According to HSE06@PBE, a freestanding sheet of hexagonal WSeTe [P6_3mc] (3-layer stack) (remark: doubtful: the step to a band edge, which was taken from another method's bands, may not hold here) has an electron affinity of 2.92 eV.

At the DFT (PBEsol) level, a monoclinic ordered Hf0.5Zr0.5O2(001) slab [P2_1/m] (14.3 Å thick film) (remark: doubtful: the cells may differ in a second way, such as a distortion that only some of them made, so their differences needn't come from the stated change) shows an electron affinity of 2.14 eV.

Experimentally, SnS2 (2H polytype, hexagonal layered, P-3m1) has an electron affinity of 4.16 eV (single crystal, (001) face, 300 K, IPES and XPS secondary electron cut-off). According to DFT (PBE), a cubic SnS2(001) slab [Fd-3m] (10.3 Å thick film) has an electron affinity of 5.02 eV.

According to rSCAN, an orthorhombic HfSnO4(100) slab [Cmmm] (6.7 Å thick film) has an electron affinity of 5.82 eV.

Measurements on TiO2 (rutile, P42/mnm) find an electron affinity of 3.9 eV (approximate). According to WC, a rutile TiO2(100) slab [P4_2/mnm] (11.5 Å thick film) has an electron affinity of 5.53 eV.

At the DFT (PBEsol) level, an YAlO3 perovskite(100) slab (10.7 Å thick film) shows an electron affinity of 2.75 eV.

According to PBE+D3(BJ), a freestanding sheet of monoclinic In3Ga3Se5Te [Cm] (number of layers: 1) (remark: doubtful) has an electron affinity of 4.01 eV.

According to DFT-LDA, a rhombohedral ordered Ge0.75Si0.25(10-11) slab [R-3m] (10.3-Å-thick slab passivated with hydrogen) has an electron affinity of 3.83 eV.

At the HSE03 level, the (100) surface of SiGe [Pmma] (9.9 Å film, hydrogen-capped) shows an electron affinity of 3.26 eV.

According to DFT (PBEsol), the (110) surface of thortveitite-type Cd2As2O7 [C2/m] (5.5 Å film) has an electron affinity of 5.44 eV.

According to DFT (PBE), an orthorhombic Ga2S2Se(100) slab [Imm2] (5.6 Å thick film) has an electron affinity of 4.21 eV.

At the DFT-LDA level, a trigonal Sn3STe2(10-10) slab [P-3m1] (7.5 Å thick film) shows an electron affinity of 4.71 eV.

At the DFT (PBE) level, the (010) surface of GaAlSb2 [Cm] (8.8 Å film) shows an electron affinity of 3.95 eV.

At the DFT (PBEsol) level, a rhombohedral CuInPI(11-20) slab [R3m] (18.6 Å thick film) shows an electron affinity of 3.87 eV.

At the DFT (PBE) level, a rhombohedral ordered CdS0.2Se0.4Te0.4(11-20) slab [R3m] (6.7 Å thick film) shows an electron affinity of 4.09 eV.

In experiments on Te (P3121), the electron affinity is 4.6 eV. According to WC, a trigonal Te(0001) slab [P3_121] (6.0 Å thick film) has an electron affinity of 4.87 eV.

Experimentally, BN (cubic, F-43m) has an electron affinity of -0.3 eV. According to HSE06@PBE, a c-BN(110) slab (9.0 Å thick film) has an electron affinity of 3.79 eV.

At the DFT (PBEsol) level, a matlockite-type BaFI(100) slab (4.6 Å thick film) shows an electron affinity of 2.27 eV.

As measured, HgTe (F-43m) has an electron affinity of 5.5 eV. At the DFT (PBEsol) level, the (110) surface of HgTe [F-43m] (4.7 Å film) shows an electron affinity of 3.89 eV.

According to DFT (r2SCAN), a thin film exposing the (010) face of Ga2AlP3 (approximately 12 Å thick, {110} in cubic notation) has an electron affinity of 4.31 eV.

According to PBE0@PBE, a cristobalite-type GeO2(100) slab [P4_12_12] (7.5 Å thick film) has an electron affinity of 3.96 eV.

At the hybrid DFT (HSE06) level, a sheet of rhombohedral Sb2Te3 [R-3m] (2 layers) shows an electron affinity of 4.28 eV.

At the DFT-LDA level, a freestanding sheet of trigonal Pt3SSe5 [P31m] (3-layer stack) (remark: doubtful) shows an electron affinity of 5.17 eV.

At the DFT-LDA level, the (100) surface of α-CsHF2 [I4/mcm] (15.3 Å film) shows an electron affinity of 1.17 eV.